First-principles data

According to DFT-LDA, Hf3Nb3Ge2Si in P-62m, hexagonal (on the lattice of Ti3Nb3Ge2Si) has a calculated electronic band gap of 0.00 eV.

According to DFT-LDA, YVNi4 in F-43m (remark: not the ground state) has a calculated electronic band gap of 0.00 eV.

At the r2SCAN meta-GGA level, ordered Cd0.5Mg0.5Se in P3m1, trigonal shows a volume of 27.6 Å³ per atom.

At the DFT (PBEsol) level, Hf7AlC2N2 in Pmm2, orthorhombic (at 16 GPa) shows a DOS near E_F (about ±0.4 eV) of 0.470 states/eV per atom.

At the DFT (PBEsol) level, Cu5SnSi in P4/mmm (-1% uniaxial strain along [110]) shows a DOS near E_F (about ±0.2 eV) of 0.286 states/eV per atom, a total energy per atom referenced to zero strain of 0.402 meV/atom and an applied uniaxial stress (σ > 0 for tension) of -0.903 GPa.

At the DFT-LDA level, Cd2ZnS3 in P3m1 shows a calculated lowest direct bandgap of 1.061 eV.

At the r2SCAN meta-GGA level, Hf3Zr3PtSb2 in P-62m, hexagonal shows a calculated electronic band gap of 0.00 eV.

At the DFT (PBEsol) level, ScNi3Ga2 in P63/mmc, hexagonal (-3% uniaxial strain along [0001]) shows a volume of 13.0 Å³ per atom.

According to PET-OMat-S (machine-learned potential), CoPd4Zn in P4/mmm, tetragonal has a Voigt–Reuss–Hill shear modulus of 57.59 GPa, an E_Hill of 153.6 GPa, an elastic stiffness constant C11 of 236.9 GPa, an elastic stiffness constant C12 of 86.40 GPa, an elastic stiffness constant C13 of 135.9 GPa and an elastic stiffness constant C33 of 192.9 GPa.

According to SevenNet-l3i5 (machine-learned potential), C6H8Cl2N2Pt in P2/c (remark: doubtful: it includes the strain energy of another functional's geometry) has a formation energy per atom of -0.25 eV atom⁻¹.

According to HSE06 hybrid DFT, NiGe in C2/m (+1.5% biaxial strain in the (001) plane) has a volume of 13.4 Å³ per atom. Experiment gives unstrained NiGe (Pnma) a volume of 13.40 Å³/atom (diffraction).

According to r2SCAN meta-GGA, K2PdS2 in Cmc21, orthorhombic has a volume of 24.9 Å³ per atom.

At the SevenNet-l3i5 (machine-learned potential) level, Nb3Si5C8 in P3m1, trigonal (at 8 GPa) shows a volume of 11.4 Å³ per atom.

According to DFT (PBEsol), Ca2ZnO3 in P-3m1, trigonal (on the lattice of Ca2CdO3) has a calculated electronic band gap of 2.49 eV.

According to HISS, double perovskite Ba2UZnO6 (+4.5% biaxial strain in the (001) plane, other dimensions held) has a calculated electronic band gap of 4.47 eV.

According to DFT (PBEsol), BaAu3Ni2 in P6/mmm, hexagonal has a bulk modulus B of 117 GPa.

According to HSE06 hybrid DFT, CsKUBr6 in F-43m, cubic has a maximum spin magnetic moment on a single atom of 1.947 μB.

According to SOGGA11, ZrTa2WC4 in C2/m, monoclinic has a formation energy per atom of -0.79 eV atom⁻¹.

At the HISS level, Sn2SiSSe5 in P3m1, trigonal shows a calculated electronic band gap of 1.08 eV.

According to DFT (PBEsol), ZrTaFe7 in Cm, monoclinic has a formation energy per atom of -0.17 eV atom⁻¹.

At the DFT (PBEsol) level, CrPd8 in I4/mmm, tetragonal (spins ferromagnetic) shows a formation energy per atom of -0.04 eV atom⁻¹.

According to DFT (PBEsol), BiAlO3 in Pcca has a Voigt–Reuss–Hill shear modulus of 49.31 GPa, an E_Hill of 126.3 GPa, a Voigt-Reuss-Hill Poisson ratio ν_VRH of 0.281, an isotropic aggregate V_P of 4.765 km/s and a transverse acoustic velocity v_T in polycrystalline form of 2.631 km/s.

At the DFT (PBEsol) level, CSi3 in P3m1, trigonal shows a volume of 14.6 Å³ per atom.

At the HSE06 hybrid DFT level, AgCuSe6 in C2/m, monoclinic (+2% biaxial strain in the (100) plane) shows a DOS near E_F (about ±0.2 eV) of 0.256 states/eV per atom.